Computed values

Within r²SCAN+SOC, PtKCsSe$_2$ (space group Imm2, #44) is found to have a r2SCAN gap with the coupling of 1.23 eV. Within r²SCAN+SOC, SiSeS (space group Cmmm, #65) is found to have a r2SCAN gap with the coupling of 2.44 eV. C$_{17}$H$_{15}$ClO (space group P$\bar{1}$, #2) was studied in r²SCAN+SOC, where its r2SCAN gap with the coupling equals 2.20 eV. ZnLiP$_3$O$_9$ (space group P2$_1$2$_1$2$_1$, #19) was studied in r²SCAN+SOC, where its r2SCAN gap with the coupling equals 6.01 eV. LaNaFr$_2$Cl$_6$ (space group Fm$\bar{3}$m, #225) was studied in r²SCAN+SOC, where its r2SCAN gap with the coupling equals 5.28 eV. Within r²SCAN+SOC, NaTlBaCl6 (space group P312) is found to have a r2SCAN gap with the coupling of 2.91 eV. Within r²SCAN+SOC, Na$_5$GeP$_3$ (space group P2$_1$/c, #14) is found to have a r2SCAN gap with the coupling of 1.36 eV. K$_3$H$_2$Cl (space group P$\bar{3}$m1, #164) was studied in r²SCAN+SOC, where its r2SCAN gap with the coupling equals 4.24 eV. MgNaRbBr$_4$ (space group P2$_1$/m, #11) was studied in r²SCAN+SOC, where its r2SCAN gap with the coupling equals 4.70 eV. PbGeB$_2$O$_6$ (space group R$\bar{3}$, #148) was studied in r²SCAN+SOC, where its r2SCAN gap with the coupling equals 4.31 eV. C$_{13}$H$_{18}$N$_8$ (space group P$\bar{1}$, #2) was studied in r²SCAN+SOC, where its r2SCAN gap with the coupling equals 3.24 eV. C30H35N3O4 (space group P1) was studied in r²SCAN+SOC, where its r2SCAN gap with the coupling equals 3.52 eV. Within r²SCAN+SOC, Li$_2$Cd$_3$Se$_4$O$_{12}$ (space group P$\bar{1}$, #2) is found to have a r2SCAN gap with the coupling of 4.08 eV. Experiment gives it a band gap of 4.88 eV (powder, UV-vis diffuse reflectance). Within r²SCAN+SOC, C$_5$H$_6$Cl$_2$GaN (space group P$\bar{1}$, #2) is found to have a r2SCAN gap with the coupling of 4.05 eV. Within r²SCAN+SOC, CsRbHfO3 (space group Cmcm) is found to have a r2SCAN gap with the coupling of 4.00 eV. Y$_2$Mo$_3$O$_{12}$ (yttrium molybdate) (space group C2/c, #15) was studied in r²SCAN+SOC, where its r2SCAN gap with the coupling equals 3.58 eV. As measured, Y2Mo3O12 (phase not stated) has an optical gap of 4.1 eV (undoped, sol-gel sample, absorbs water, optical absorption). AlCaCl$_5$ (space group C2/c, #15) was studied in r²SCAN+SOC, where its r2SCAN gap with the coupling equals 5.74 eV. ZrZnLa$_2$O$_6$ (space group R$\bar{3}$, #148) was studied in r²SCAN+SOC, where its r2SCAN gap with the coupling equals 4.28 eV. KSr4Sb3O12 (space group Im-3m) was studied in r²SCAN+SOC, where its r2SCAN gap with the coupling equals 3.18 eV. AlTaO$_4$ (aluminum tantalate) (space group Pnc2, #30) was studied in r²SCAN+SOC, where its r2SCAN gap with the coupling equals 4.05 eV. Sr(OH)Cl·2H$_2$O (space group P4/nmm, #129) was studied in r²SCAN+SOC, where its r2SCAN gap with the coupling equals 5.80 eV. Bi$_3$InBa$_3$ (space group P6$_3$/m, #176) was studied in r²SCAN+SOC, where its r2SCAN gap with the coupling equals 0.66 eV. Ac$_2$TlK$_3$O$_6$ (space group C2/m, #12) was studied in r²SCAN+SOC, where its r2SCAN gap with the coupling equals 1.78 eV. Within r²SCAN+SOC, YVO$_8$Se$_2$ (space group Aem2, #39) is found to have a r2SCAN gap with the coupling of 1.47 eV. In the lab, it shows a band gap of 2.7 eV (powder, UV-vis diffuse reflectance). solongoite (Ca$_2$B$_3$O$_8$H$_4$Cl) was studied in r²SCAN+SOC, where its r2SCAN gap with the coupling equals 6.36 eV. Within r²SCAN+SOC, BaRhH3 (space group C2221) is found to have a r2SCAN gap with the coupling of 0.94 eV. Within r²SCAN+SOC, MgBa$_2$S$_3$ (space group Pnma, #62) is found to have a r2SCAN gap with the coupling of 2.67 eV. Within r²SCAN+SOC, Cs2GeI2Br2 (space group I4/mmm) is found to have a r2SCAN gap with the coupling of 1.31 eV. CdRb$_2$Cl$_2$F$_2$ (space group I4/mmm, #139) was studied in r²SCAN+SOC, where its r2SCAN gap with the coupling equals 4.50 eV. Within r²SCAN+SOC, AcTl$_2$Na$_3$O$_6$ (space group C2/m, #12) is found to have a r2SCAN gap with the coupling of 0.80 eV. Within r²SCAN+SOC, La2(C4O4)(SO4)2·4H2O (space group P21/c) is found to have a r2SCAN gap with the coupling of 3.25 eV. CaAgCs$_2$Br$_5$ (space group Cmc2$_1$, #36) was studied in r²SCAN+SOC, where its r2SCAN gap with the coupling equals 3.36 eV.